[HSE06 hybrid DFT] Sc2Se2IBr in Pmm2, orthorhombic: theoretical band gap = 2.26 eV
[r2SCAN meta-GGA] SrSb2O6 in P63/mcm: theoretical band gap = 3.62 eV [expt.: SrSb2O6 (P-31m): band gap = 5.0 eV (powder, optical)]
[r2SCAN+rVV10] BeAg2Br4 in I-42m, tetragonal: theoretical band gap = 2.81 eV
[r2SCAN meta-GGA] Mn3Ca2Sb2O12 in P312, trigonal: theoretical band gap = 1.06 eV
[HSE06 hybrid DFT] AuRbBr3Cl in Pc, monoclinic: theoretical band gap = 2.47 eV
[r2SCAN meta-GGA] PdCuK2Cl5 in P4/mmm, tetragonal: theoretical band gap = 0.08 eV
[evGW0] LiZnPS4 in I-4: theoretical band gap = 4.63 eV [expt.: band gap = 3.38 eV (powder, optical gap)]
[r2SCAN+rVV10] Au2O4C in P-1, triclinic: theoretical band gap = 0.40 eV
[r2SCAN meta-GGA] Mn3AlC in Pm-3m, no spin: theoretical band gap = 0.00 eV
[HSE06 hybrid DFT] KLuS2O8 in C2, monoclinic: theoretical band gap = 7.70 eV
[HSE06 hybrid DFT] WOsLiO6 in P321, trigonal: theoretical band gap = 1.62 eV
[evGW0] NbS2Cl2 in C2/m, monoclinic: theoretical band gap = 2.88 eV [expt.: band gap = 1.89 eV (single crystal, 298 K, indirect, optical absorption)]
[HSE06 hybrid DFT] B2O3 in C2/c: theoretical band gap = 7.40 eV [expt.: B2O3 (α, hexagonal, P3121): band gap = 9.0 eV]
[HSE06 hybrid DFT] In3O4F in C2/m: theoretical band gap = 2.45 eV
[r2SCAN meta-GGA] VMnNaO4 in Cmcm, orthorhombic: theoretical band gap = 2.05 eV
[GW (G₀W₀@r2SCAN)] Lu2MgB4O10 in P21/c: theoretical band gap = 8.28 eV
[DFT (PBE)] RhBaSi in P4/nmm, tetragonal: theoretical band gap = 0.00 eV
[DFT (PBE)] TlF in Pbcm, orthorhombic: theoretical band gap = 3.38 eV
[HSE06 hybrid DFT] Pt2HgI6 in P1, triclinic: theoretical band gap = 1.69 eV
[HSE06 hybrid DFT] Ag3Nd2Rb3O6 in R-3, rhombohedral (remark: 4f levels left out): theoretical band gap = 3.77 eV
[DD-r2SCANH] beta-Ca2SiO4 in P21/c: theoretical band gap = 8.41 eV
[r2SCAN+U] mariinskite (Cr2BeO4): theoretical band gap = 3.04 eV
[r2SCAN meta-GGA] TaVO4 in Cmmm: theoretical band gap = 0.56 eV
[r2SCAN meta-GGA] HfCdNa2F8 in I-4, tetragonal: theoretical band gap = 6.11 eV
[HSE06 hybrid DFT] Er4Ba3O9 in R3, rhombohedral (remark: 4f levels left out): theoretical band gap = 5.17 eV
[HSE06 hybrid DFT] SnFe2MnS6 in P-3m1, trigonal: theoretical band gap = 0.95 eV
[HSEsol] RbGeCl3 in Ama2, orthorhombic: theoretical band gap = 4.49 eV [expt.: RbGeCl3 (P21/m): optical gap = 3.9 eV (powder, UV-visible absorption edge)]
[r2SCAN meta-GGA] Be2BaN2 in I4/mcm, tetragonal: theoretical band gap = 1.59 eV
[HSE06 hybrid DFT] Ga2Os3Ge3 in P-1, triclinic: theoretical band gap = 0.62 eV
[HSE06 hybrid DFT] Sr2SbI in R3m, rhombohedral: theoretical band gap = 1.83 eV
[HSE06 hybrid DFT] BiLiSe2 in I4_1/amd, tetragonal: theoretical band gap = 0.85 eV
[HSE06 hybrid DFT] CoZn2O3 in Cmc2_1, orthorhombic: theoretical band gap = 2.04 eV